{"compound": "gold", "space_group": "I4/mmm", "experiment": "Au (fcc, Fm-3m): bulk modulus = 173.5 GPa (298 K)", "method": "PET-OMat-S (machine-learned potential)", "remark": "doubtful: it relaxed to a cell whose proportions differ from the given one's by over 8%", "compression modulus [GPa]": 138}
{"compound": "Co4GeSi3", "space_group": "R3", "system": "at 2.5 GPa", "method": "PBE", "computed E_g [eV]": 0.00}
{"compound": "PbHgSSe", "space_group": "R3m", "system": "at 2 GPa", "method": "PBEsol", "volumetric change [%]": -2.865}
{"compound": "LaLuN₂", "space_group": "P4/mmm", "method": "PET-OMat-S (machine-learned potential)", "average volume per atom [Å³ per atom]": 16.2}
{"compound": "CuY₂SnS₆", "space_group": "P-6m2", "method": "PBE", "ρ [g/cm^3]": 3.840, "⟨d_NN⟩ [Å]": 2.484, "unit cell dimension a [Å]": 4.429, "lattice parameter c [Å]": 14.07, "average Cu-site bond length (5 nearest neighbors) [Å]": 2.413}
{"compound": "α-GeTe", "space_group": "R3m", "experiment": "shear modulus = 20 GPa (resonant ultrasound spectroscopy at room temperature), Young's modulus = 50.9 GPa (resonant ultrasound spectroscopy at room temperature)", "method": "PBEsol", "polycrystalline shear modulus in the Voigt-Reuss-Hill approximation [GPa]": 33.96, "VRH Young's modulus [GPa]": 81.22, "C11 [GPa]": 107.1, "C12 [GPa]": 18.85, "C13 [GPa]": 26.05}
{"compound": "SiSn", "space_group": "F-43m", "method": "PBEsol", "ρ [g/cm^3]": 4.523, "⟨d_NN⟩ [Å]": 2.596, "unit cell dimension a [Å]": 5.996, "average Sn-site bond length (4 nearest neighbors) [Å]": 2.596}
{"compound": "PbSi₂N₄", "space_group": "Cc", "method": "MACE-MPA-0 (machine-learned potential)", "lowest optical phonon frequency at Γ (imaginary shown as negative) [cm⁻¹]": 61.38}
{"compound": "brucite MgH2O2", "space_group": "P-3m1", "system": "+4.5% shear strain between [0001] and [1-100]", "method": "MACE-MPA-0+D3(BJ) (machine-learned potential)", "total energy per atom referenced to zero strain [meV atom⁻¹]": 1.501, "shear stress τ [GPa]": 1.228}
{"compound": "SnSi3", "space_group": "P3m1", "system": "+1.6% uniaxial strain along [11-20]", "method": "LDA", "unit cell dimension a [Å]": 3.993, "lattice parameter c [Å]": 6.616, "ρ [g/cm^3]": 3.649, "⟨d_NN⟩ [Å]": 2.406, "shortest center-to-vertex distance in the Si coordination polyhedron [Å]": 2.350, "d_max from Si to its first coordination shell [Å]": 2.581}
{"compound": "Cd₃ZnSe₄", "space_group": "Pm", "system": "at 4 GPa", "method": "CHGNet 0.3.0 (machine-learned potential)", "average volume per atom [Å³ per atom]": 26.2}
{"compound": "CdSnO2", "space_group": "P4/mmm", "method": "PBEsol", "electronic density of states near the Fermi level (within about 0.2 eV) [states/eV per atom]": 0.132}
{"compound": "Mn₂PdPtNi₄", "space_group": "Pmm2", "method": "r2SCAN", "net magnetic moment μ [μ_B/atom]": 1.36}
{"compound": "Pb₂HfZrO₆", "space_group": "Fm-3m", "method": "PBEsol", "remark": "doubtful", "hole effective mass (harmonic mean over directions) [m_0]": 0.711}
{"compound": "Al₄Se₃Te₃", "space_group": "P2/m", "method": "PBE+rVV10L", "electronic density of states near the Fermi level (within about 0.2 eV) [states/eV per atom]": 0.187}
{"compound": "Sc₂O₂Te", "space_group": "I4/mmm", "method": "PBE", "C44 [GPa]": 18.47, "Poisson's ratio from the Hill-averaged bulk and shear moduli": 0.298, "longitudinal sound speed in the polycrystalline material [km/s]": 5.379, "polycrystalline shear wave velocity [km/s]": 2.884, "Debye temperature derived from elastic moduli [K]": 376.5}
{"compound": "MgCu2SiSe4", "space_group": "Pmn21", "system": "-1.5% uniaxial strain along [100]", "method": "PBEsol", "average electron effective mass [m_0]": 0.12}
{"compound": "NaTl-type lithium aluminide", "system": "-1% biaxial strain in the (111) plane", "method": "r2SCAN", "average volume per atom [Å³ per atom]": 15.8}
{"compound": "BiInSe3", "system": "sheet, +1.6% biaxial strain in its plane", "method": "PBE+D4", "lowest optical phonon frequency at Γ (imaginary shown as negative) [cm⁻¹]": 31.47}
{"compound": "Pb3HfF10", "space_group": "Pmmm", "method": "GLLB-SC", "computed E_g (direct) [eV]": 6.135}
{"compound": "W2MoS6", "space_group": "P3m1", "system": "+1.5% biaxial strain in the (0001) plane", "method": "GFN1-xTB (tight binding)", "remark": "doubtful: it relaxed to a cell whose proportions differ from the given one's by over 8%; without LO-TO splitting", "highest-frequency Γ mode without LO–TO splitting [cm⁻¹]": 437}
{"compound": "gallium arsenide", "space_group": "P6₃/mmc", "method": "PBE+D3(BJ)", "total density of states (TDOS) at E_F [states/eV per atom]": 0.402, "average electron speed at the Fermi level [10⁵ m/s]": 8.532, "ΔE relative to the ZB phase [meV atom⁻¹]": 285.5}
{"compound": "Ba₄MoWCr₂O₁₂", "space_group": "I4/mmm", "method": "LDA", "remark": "not the ground state", "net magnetic moment μ [μ_B/atom]": 0.21}
{"compound": "RhNi", "space_group": "R-3m", "method": "WC", "average volume per atom [Å³ per atom]": 12.3}
{"compound": "PbHgTe₂", "space_group": "R-3m", "method": "r2SCAN", "E_form [eV/atom]": -0.24}
{"compound": "cadmium chloride", "system": "free-standing 2D crystal", "method": "PBEsol+D3(BJ)", "E_vac − E_VBM [eV]": 7.85}
{"compound": "RuFe", "space_group": "Pm-3m", "method": "PBE", "remark": "doubtful", "spin polarization near the Fermi level [%]": -12.22, "polycrystalline shear modulus in the Voigt-Reuss-Hill approximation [GPa]": 96.36, "VRH Young's modulus [GPa]": 251.3, "C12 [GPa]": 181.4, "Poisson's ratio from the Hill-averaged bulk and shear moduli": 0.304, "longitudinal sound speed in the polycrystalline material [km/s]": 5.827}
{"compound": "In₄BAsSb₄", "space_group": "R-3m", "method": "LDA", "average volume per atom [Å³ per atom]": 23.6}
{"compound": "Na2LiCo3O6", "space_group": "C2/m", "system": "-1.5% biaxial strain in the (001) plane", "method": "PBE", "total energy per atom referenced to zero strain [meV atom⁻¹]": 3.558, "average in-plane stress (tensile positive) [GPa]": -3.955}
{"compound": "In₃Ga₂AlP₆", "space_group": "Cm", "method": "r2SCAN", "average electron effective mass [m_0]": 0.13}
{"compound": "cubic lanthanum trihydride", "system": "+1% uniaxial strain along [110]", "method": "revPBE", "remark": "doubtful", "electronic density of states near the Fermi level (within about 0.2 eV) [states/eV per atom]": 0.020}
{"compound": "alpha-quartz-type gallium arsenate", "system": "-0.8% uniaxial strain along [11-20]", "method": "PBEsol", "average transverse strain [%]": 0.203}